Within HSE06, BiNa7O6 in C2/m, No. 12 is found to have a calculated direct band gap of 2.77 eV, a calculated SOC-corrected band gap of 2.77 eV and a calculated smallest same-k valence-to-conduction gap with SOC of 2.79 eV. Within r2SCAN, Ca3Ni8Zn in R3m, No. 160 is found to have an elastic stiffness constant C11 of 175 GPa, an elastic stiffness constant C12 of 83.7 GPa, an elastic stiffness constant C13 of 74.7 GPa, an elastic stiffness constant C33 of 192 GPa, an elastic stiffness constant C44 of 40.6 GPa and an elastic stiffness constant C14 of -5.4 GPa. AgAl6 in R-3m, No. 166 was studied in r2SCAN, where its bulk modulus B equals 96 GPa. Sc4PTe3 in Cmmm was studied in r2SCAN, where its ΔHf equals -1.43 eV per atom. Experimentally, Cu2MgS4Si (Pmn21) has an optical gap of 3.2 eV (at an unstated temperature, by diffuse reflectance). wurtz-stannite Cu2MgS4Si was studied in r²SCAN + SOC, where its r2SCAN band gap with spin-orbit coupling equals 2.21 eV. InPaSe3 in Cmcm, No. 63 was studied in r²SCAN+rVV10, where its number of electrons in occupied 4p states per Se atom equals 4.3 and its barycentre of the filled part of the Se 4p band referenced to the valence band edge Ev equals -2.26 eV. Within r2SCAN, BaLaMg2Sn2 in P-3m1, No. 164 is found to have a mean Bader effective charge QB of Ba of 1.21 e, a mean Bader effective charge QB of La of 1.16 e, a mean Bader effective charge QB of Mg of 1.30 e and a mean Bader effective charge QB of Sn of -2.48 e. AlCo2Ho2 in Immm, No. 71 was studied in r2SCAN, where its absolute value of the nuclear quadrupole coupling constant of aluminum equals 9.24 MHz and its highest NQR transition frequency for Al equals 2.53 MHz.